DFT results

Ga2Al5P7 (R3m) / r2SCAN / hole conductivity effective mass (directional harmonic mean) 0.373 m₀
AsLa₂Se (#123) / r2SCAN (remark: without LO-TO splitting) / ω_max(Γ) 174 cm⁻¹
chalcopyrite AgAlSe2 (I-42d), at 0.5 GPa / PBEsol+D3(BJ) / volume 23.2 Å³ per atom [experimental value: AgAlSe2 (I-42d) at ambient pressure: volume = 23.83 Å³/atom (diffraction)]
Br₆Ra₂Sr (#189) / r2SCAN / wavenumber of the lowest-lying optical phonon at the Brillouin zone centre (negative if imaginary) 42.42 cm⁻¹ / ε_∞ (isotropic average) 3.427 / orientationally averaged refractive index in the long-wavelength limit 1.851 / double refraction (n_e − n_o) -0.030
CsRb₃Se₂ (#115) / B3PW91 / computed energy gap 3.00 eV
Ni₃W (#194) / optPBE-vdW / computed energy gap 0.00 eV
PtAl5 (I4/mcm) / HSE06 / volume 16.8 Å³ per atom
As₂B₄PSb (#160), +0.5% isotropic strain within the (11-20) plane / SevenNet-l3i5 (machine-learned potential) / energy relative to the unstrained structure 0.543 meV/atom / average of the two in-plane principal stresses (tension taken as positive) 1.205 GPa
Cd₂MgS₃ (#119), under uniaxial strain of +1% in the [001] direction / LDA / computed energy gap 1.59 eV
Na4LiI5 (Immm) / PBEsol / transverse elastic wave velocity in the polycrystal 1.597 km s⁻¹ / θ_D from the mean sound velocity 167.6 K
B₂C₂Sr (#140) / PBEsol / enthalpy of formation -0.31 eV atom⁻¹
TiTaZnC (R3m) / PBEsol / wavenumber of the lowest-lying optical phonon at the Brillouin zone centre (negative if imaginary) 106.1 cm⁻¹ / 300 K lattice-scattering resistivity in the basal plane 39.48 uOhm cm / phonon-limited resistivity along the c axis at 300 K 47.86 uOhm cm / electron-phonon coupling strength λ 0.663 / electronic mean free path at T = 300 K 3.216 nm
CaCd₂Te₅Zn₂ (#160), under uniaxial strain of -0.75% in the [0001] direction / r2SCAN (remark: without LO-TO splitting) / ω_max(Γ) 234 cm⁻¹
ZnSiN2 (R-3m) / PBEsol on HSE06 bands+SOC (remark: doubtful) / directionally averaged electron mobility at 300 K 136.4 cm²/Vs / ab-plane electron mobility μ_e at T = 300 K 132.9 cm²/Vs / electron mobility parallel to c at 300 K 143.4 cm²/Vs / μ_e along the stress axis at 300 K 132.9 cm²/Vs / average electron mobility perpendicular to the stress at 300 K 138.2 cm²/Vs
NbSn (#198) / rSCAN / computed energy gap 0.00 eV
CaLa₂Mg (#123) / HSE06 / computed energy gap 0.00 eV
PPbSr (#129) / r2SCAN / lattice parameter a 4.437 Å / unit cell dimension c 9.193 Å / ρ_calc 5.978 g/cm^3 / nearest-neighbor distance averaged over all atoms 2.716 Å / minimum first-shell distance around Pb 2.549 Å / longest Pb–neighbour distance in the first coordination sphere 2.549 Å
Li₂NaP₂Sc (#164) / HSE06 / computed energy gap 0.98 eV
Cs₂MoO₂S₂ (#15), -1.2% isotropic strain within the (001) plane / B1WC / computed direct gap E_g,dir 3.439 eV
S₄TeZn₅ (#156), -3% strain along the [1-100] axis, no transverse cell relaxation / PBEsol (remark: without LO-TO splitting) / ω_max(Γ) 348 cm⁻¹
Ni₁₀SiSn (#12) / N12 (remark: doubtful) / volume 11.1 Å³ per atom
Ag2HgBr2I2 (P1) / mTASK / hole conductivity effective mass (directional harmonic mean) 0.861 m₀
Be3Hg3S4Se2 (P3m1) / PET-OMAD-S+D3(BJ) (machine-learned potential) (remark: without LO-TO splitting) / ω_max(Γ) 642 cm⁻¹
WIr4Al3 (P4/mmm), on the lattice of WCu4Al3 / r2SCAN / nearest-neighbor distance averaged over all atoms 2.563 Å / ⟨d_NN⟩ (Ir site, 12-fold coordination) 2.653 Å
CsKOsO4 (I-4) / DD-RSH-CAM / computed energy gap 5.55 eV
B11 TiAg (P4/nmm), +3.6% shear strain between [100] and [001] / OFR2 / average DOS within approximately ±0.2 eV of the Fermi level 0.425 states/eV per atom / average electron speed at the Fermi level 4.130 10⁵ m/s / energy relative to the unstrained structure 4.603 meV/atom / shear component of the stress tensor 2.403 GPa
Al4N2PSb (Pm), +1.5% uniaxial strain along [001] / PBEsol / average DOS within approximately ±0.2 eV of the Fermi level 0.128 states/eV per atom / energy relative to the unstrained structure 1.337 meV/atom / σ_uniaxial (tensile > 0) 1.701 GPa
L12 Au₃Cu / r2SCAN (remark: doubtful: the k-mesh, or the interpolation on it, may be too coarse) / average DOS within approximately ±0.2 eV of the Fermi level 0.319 states/eV per atom / average electron speed at the Fermi level 8.980 10⁵ m/s
Hf3TiO8 (C2/m), -0.8% biaxial strain in the (001) plane / r2SCAN / energy relative to the unstrained structure 1.555 meV/atom / average of the two in-plane principal stresses (tension taken as positive) -2.592 GPa
W3S8O (Cmmm), at 2 GPa / r2SCAN / longest O–neighbour distance in the first coordination sphere 2.197 Å / relative volume variation -2.276 %
BiCoS (#31), +1.5% isotropic strain within the (010) plane / PBEsol+DMFT / largest paramagnetic-state d-shell local moment at long times 0.184 Bohr magnetons / max. d-shell μ_inst 1.393 Bohr magnetons / quasiparticle mass renormalization 1.448
KNaZrCl6 (I-4) / r2SCAN / volume 27.4 Å³ per atom